δ-MoN (P63mc), +2.4% biaxial strain in the (0001) plane | DFT (PBE) | volume: 10.5 Å³ per atom; vs lab value: unstrained MoN (P63mc): volume = 10.01 Å³/atom (diffraction)